When ScVBi [I4/mmm, no. 139] is calculated with DFT-PBE, the magnetic moment per atom is 0.00 Bohr magnetons per atom. Experimentally, MnCr2O4 (Fd-3m) has a volume of 10.72 Å³/atom (diffraction). We ran r2SCAN+U on manganochromite (MnCr₂O₄) and found that its atomic volume is 10.8 Å³/atom. When monoclinic CuF₂ [P2₁/c, no. 14] is calculated with r2SCAN+rVV10, the calculated direct gap Eg^dir is 1.52 eV. We ran r2SCAN+rVV10 on Al₃O₃(BO₃) [P3̄, no. 147] and found that its ΔHf is -3.10 eV atom⁻¹. When CaGeP₂ [I4̄2d, no. 122] is calculated with r2SCAN+rVV10, the ΔHf is -0.64 eV atom⁻¹. We ran r2SCAN+U on TiVCl₆ [R3̄, no. 148] and found that its calculated direct gap Eg^dir is 0.73 eV. When SbAs₃Se₆ [P2₁, no. 4] is calculated with DFT-r2SCAN, the mass density is 4.57 g cm⁻³, the energy relative to competing phases is 12 meV/atom and the cohesion energy is 2.80 eV atom⁻¹. We ran DFT-r2SCAN on GdAu2Ge2 [I4/mmm] and found that its ΔHf is -0.50 eV atom⁻¹. When CsMnN [P4/nmm, no. 129] is calculated with DFT-r2SCAN, the mass density is 4.30 g cm⁻³, the energy relative to competing phases is 77 meV/atom, the cohesion energy is 3.21 eV atom⁻¹ and the total DOS at the Fermi energy is 0.69 per eV per atom. We ran DFT-r2SCAN on BaCuSi₂O₆ [I4/m, no. 87] and found that its largest atomic magnetic moment is 0.67 Bohr magnetons, its μ_0M_s is 0.00 T and its energy gain of the FM state over the most stable alternative spin configuration is -7 meV per magnetic atom. We ran DFT-HSE06 on SrCoN [P4₂/mmc, no. 131] and found that its electronic band gap at the HSE06 level is 0.62 eV. When YbP₂O₄Cl [Imma, no. 74] is calculated with DFT-r2SCAN, the calculated band gap is 0.00 eV. We ran DFT-r2SCAN on TiCrCo2Si2 [I-42d] and found that its magnetic moment per atom is 0.00 Bohr magnetons per atom. We ran DFT-r2SCAN on Na₂BeCl₄ [Fddd, no. 70] and found that its bulk modulus B0 is 23 GPa. We ran r2SCAN+U on PdCrF₆ [I4/m, no. 87] and found that its mass density is 4.05 g cm⁻³ and its energy relative to competing phases is 93 meV/atom. We ran DFT-PBE on Na₂HfO₃ [C2/m, no. 12] and found that its ΔHf is -2.58 eV atom⁻¹.